crystal	space group	case	theory	remark	result	experiment
NbTaC2	P4/mmm, no. 123	-	optB86b-vdW	-	elastic modulus C13 109.1 GPa; elastic modulus C33 761.0 GPa; elastic modulus C44 180.4 GPa	-
Dy2Ti3Ni7	P-3m1, no. 164	-	DFT-PBE	-	formation energy -0.28 eV per atom	-
SnSi6Ge7	R3, no. 146	biaxial ε_∥ = -0.8%, (0001) plane	PBE0@PBE	-	calculated band gap 1.68 eV	-
Al2AsSb	R3m, no. 160	-	DFT-PBE	-	direction-averaged hole mass m_h (harmonic mean) 0.177 m_e; Hill shear modulus 33.06 GPa; Young's modulus E in the Hill approximation 82.91 GPa; elastic modulus C11 104.7 GPa; elastic modulus C12 33.29 GPa	-
In7GaAs6Sb2	Pm	+1.6% biaxial strain in the (100) plane	DFT-PBEsol	-	volume 29.6 Å³ per atom	-
ScN	Fm-3m, no. 225	fixed InN cell	MS2	-	calculated minimum vertical band gap 1.393 eV	unstrained ScN (rock-salt, Fm-3m): smallest direct gap 2.1 eV
Al6Se7	P2_1/m, no. 11	-	SevenNet-0 (machine-learned potential)	-	formation energy -0.63 eV per atom	-
Hf2ZrNb2N5	I4mm, no. 107	+1.6% (100) biaxial strain, out-of-plane dimension fixed	DFT-PBE	doubtful	E(ε) − E(0) 11.09 meV per atom	-
Eu2PdIn8	P4/mmm, no. 123	-	PBE+U	-	maximum atom-resolved spin moment 6.730 Bohr magnetons	-
Cu6SnGe	Pmm2, no. 25	+3% [001] uniaxial strain, lateral dimensions fixed	DFT-PBE	doubtful	E(ε) − E(0) 4.986 meV per atom	-
InGaAlN3	P3m1, no. 156	-	MACE-MPA-0 (machine-learned potential)	-	B_0 156 GPa	-
tetragonal perovskite BaTiO3	-	at a pressure of 5 GPa	PET-OMat-S (machine-learned potential)	-	wavenumber of the lowest-lying optical phonon at the Brillouin zone centre (negative if imaginary) -126.8 cm^-1	-
B2 TiPt	Pm-3m	at 9 GPa	DFT-PBEsol	without LO-TO splitting	highest-frequency Γ mode without LO–TO splitting 176 cm^-1	-
Sn15C	Amm2, no. 38	-	SevenNet-0 (machine-learned potential)	without LO-TO splitting	highest-frequency Γ mode without LO–TO splitting 471 cm^-1	-
BC2N	P2221	at 6 GPa	GW (G0W0 from PBE)	-	calculated band gap 3.56 eV	BC2N (phase not stated) at ambient pressure: band gap 2.0 eV
PdSn4	Ccce, no. 68	-	DFT-PBEsol	-	crystal density 8.191 g/cc; mean NN distance 2.778 Å; a 6.445 Å; lattice parameter b 11.43 Å; unit-cell edge length c 6.399 Å; mean bond length between the Pd site and its 8 nearest neighbours 2.787 Å	a = 6.442, b = 11.445, c = 6.389 Å (diffraction, on the paper's own axes)
β-WB	-	+1.5% uniaxial strain parallel to [001]	DFT-r2SCAN	-	volume 10.4 Å³ per atom	unstrained WB (I41/amd): volume 10.27 Å³/atom (diffraction)
Te2MoO9	Cmmm, no. 65	-	DFT-PBEsol	-	crystal density 4.745 g/cc; mean NN distance 1.894 Å; a 7.225 Å; lattice parameter b 12.69 Å; unit-cell edge length c 3.781 Å; mean bond length between the Te site and its 6 nearest neighbours 1.903 Å	-
thiospinel CuV2S4	-	-	DFT-PBEsol	-	a 9.738 Å; crystal density 4.225 g/cc; mean NN distance 2.254 Å; d_min(V–first shell) 2.381 Å; longest V bond length in the first coordination shell 2.381 Å	a = 9.808 Å (spinel), density 4.12 g/cm³ (spinel, X-ray density)
corundum-type Ti2O3	R-3c, no. 167	+1.5% uniaxial strain parallel to [0001]	DFT-PBE	-	calculated band gap 0.00 eV	unstrained Ti2O3 (R-3c): band gap 0.1 eV
RuNiAl2	P4/mmm, no. 123	-	DFT-PBEsol	-	wavenumber of the lowest-lying optical phonon at the Brillouin zone centre (negative if imaginary) 166.8 cm^-1	-
Ta3Mn3Sb2	Pmm2, no. 25	-	DFT-r2SCAN	-	calculated band gap 0.00 eV	-
bcc In	-	-	DFT-PBE	-	crystal density 6.940 g/cc; mean NN distance 3.292 Å; a 3.802 Å; mean bond length between the In site and its 8 nearest neighbours 3.292 Å	In (A6, I4/mmm): density 7.31 g/cm³ (298 K)
Al3PAsSb	P3m1, no. 156	-	DFT-PBEsol	-	calculated band gap 0.43 eV	-